When monoclinic C2H12F6N6Ti (space group C2/m, No. 12) is calculated with SevenNet-0+D3(BJ) (machine-learned potential), the volume is 9.8 Å³ per atom.
We ran HSE06 hybrid DFT on tetragonal Ga4MoVZr (space group I-4m2, No. 119) and found that its volume is 15.6 Å³ per atom.
When tetragonal BiCeTe (space group P4/nmm, No. 129) is calculated with GGA-PBEsol, the volume is 29.7 Å³ per atom.
We ran PBEsol+D3(BJ) on cubic rubidium calcium hydride (space group Pm-3m, No. 221) and found that its volume is 17.1 Å³ per atom. In the lab, it shows a volume of 18.80 Å³/atom (diffraction).
When hexagonal Ga2Cu2ZrHf (space group P-6m2, No. 187) (+1% uniaxial strain along [0001]) is calculated with r2SCAN+SOC, the volume is 16.3 Å³ per atom.
When triclinic Al4Ag5 (space group P-1, No. 2) (-1.5% uniaxial strain along [001]) is calculated with GGA-PBEsol, the volume is 16.1 Å³ per atom.
We ran r2SCAN meta-GGA on thortveitite-type scandium disilicate and found that its volume is 11.6 Å³ per atom. In the lab, Sc2Si2O7 (C2/m) shows a volume of 11.47 Å³/atom (diffraction).
When orthorhombic V2Ru2CN3 (space group Cmmm, No. 65) is calculated with GGA-PBEsol, the volume is 9.1 Å³ per atom.